{"compound": "tetragonal Cu3Ni3Co2", "space_group": "P4mm", "method": "EAM (force field)", "bulk modulus K [GPa]": 149}
{"compound": "cubic AlMn3C", "space_group": "Pm-3m", "method": "DFT (PBEsol)", "DOS within ~0.2 eV of EF [states/eV per atom]": 0.777, "spin polarization near the Fermi level [%]": -41.14, "maximum site-projected spin moment [μB]": 1.330, "expt.": "ordered moment 1.25 μB (perovskite type, for Mn)"}
{"compound": "tetragonal AlSc2N3", "space_group": "I4/mmm", "method": "PET-OMAD-S (machine-learned potential)", "single-crystal elastic constant C44 [GPa]": 179.8, "Poisson's ratio (Hill)": 0.185, "isotropic aggregate VP [km s⁻¹]": 10.04, "isotropic aggregate VS [km s⁻¹]": 6.244, "Debye temperature ΘD from the average sound velocity [K]": 940.9}
{"compound": "Hf4ZrC2N3", "space_group": "Imm2", "system": "-1% biaxial strain in the (001) plane", "method": "DFT (PBE)", "longest center-to-vertex distance in the Zr coordination polyhedron [Å]": 2.368, "out-of-plane strain normal to (001) [%]": 0.576}
{"compound": "hexagonal indium monosulfide", "space_group": "P63/mmc", "method": "r2SCAN+D3(BJ)", "ρ [g/cm3]": 4.604, "mean nearest-neighbour distance [Å]": 2.520, "cell length a [Å]": 3.872, "lattice parameter c [Å]": 16.32, "minimum nearest-neighbour distance for In [Å]": 2.520, "expt.": "InS (Pnnm): density 5.18 g/cm³"}
{"compound": "cubic thorium disilicide", "space_group": "Fm-3m", "method": "LDA (VWN)", "DOS within ~0.2 eV of EF [states/eV per atom]": 0.782}
{"compound": "orthorhombic SnSi2O6", "space_group": "C222", "system": "uniaxial strain ∥ [010]: +2.4%", "method": "rigid-ion Morse (force field)", "V/N [Å³ per atom]": 16.9}
{"compound": "monoclinic AsSbSeTe2", "space_group": "Cm", "method": "PET-MAD-S 1.6+D3(BJ) (machine-learned potential)", "remark": "without LO-TO splitting", "highest Γ-point phonon frequency [cm^-1]": 207}
{"compound": "NiP2GeSe6", "space_group": "C2", "method": "vdW-DF-C09", "V/N [Å³ per atom]": 22.9}
{"compound": "hexagonal ZnCo", "space_group": "P-6m2", "system": "biaxially strained by +1.5% in the (0001) plane", "method": "DFT (PBEsol)", "out-of-plane strain normal to (0001) [%]": -0.969}
{"compound": "rhombohedral YOF", "space_group": "R-3m", "system": "started as R-3m", "method": "DFT (PBEsol)", "theoretical energy band gap [eV]": 4.98, "expt.": "band gap 7.2 eV (powder)"}
{"compound": "TiGeO4", "space_group": "F-43m", "method": "PBE0", "theoretical energy band gap [eV]": 6.77}